Simulation summary

formula	space group	case	functional	cell volume per atom [Å³/atom]	experimental value
ZnTiPt$_{6}$	P4/mmm	-	r2SCAN meta-GGA	15	-
Hf$_{6}$GaN	R$\bar{3}$	-	DFT (PBEsol)	18	-
Ca$_{5}$Ga$_{2}$P$_{4}$	Cmce	at 4 GPa	r2SCAN meta-GGA	25	-
CaIn2Sb	P4/mmm	at 1.5 GPa	DFT (PBEsol)	25	-
Nb$_{3}$Ru$_{2}$Mo$_{2}$	R$\bar{3}$m	-	DFT (PBEsol)	16	-
In3Ga3PSb5	Pmm2	-2.4% biaxial strain in the (001) plane	r2SCAN meta-GGA	25	-
LaCu$_{3}$O$_{4}$	Pm$\bar{3}$n	-	r2SCAN meta-GGA	12	-
Ti$_{10}$Zn$_{8}$AlGa	I4/mmm	-	r2SCAN meta-GGA	15	-
B2 ScAu	-	-	DFT-LDA	18	volume 19.14 Å³/atom (diffraction)
Si2CGe	Pmc21	-1.5% biaxial strain in the (100) plane	r2SCAN-L	15	-
Ta$_{7}$Pd$_{6}$	R$\bar{3}$m	-	HSE12s	16	-
BaSrHf₂O₆	P4/mmm, tetragonal	-	DFT (PBEsol)	14	-
Pb$_{4}$GeS$_{2}$Se$_{3}$	R$\bar{3}$m	-	SevenNet-l3i5 (machine-learned potential)	27	-
hexagonal Ni$_{3}$Sn	-	+2% uniaxial strain along [11-20]	r2SCAN meta-GGA	13	unstrained Ni3Sn (P63/mmc): volume 12.89 Å³/atom (diffraction)
InGaBi$_{2}$	P3m1	-	MACE-MPA-0 (machine-learned potential)	36	-
AuSn	P4/mmm	-	WC	21	AuSn (P63/mmc): volume 22.35 Å³/atom (diffraction)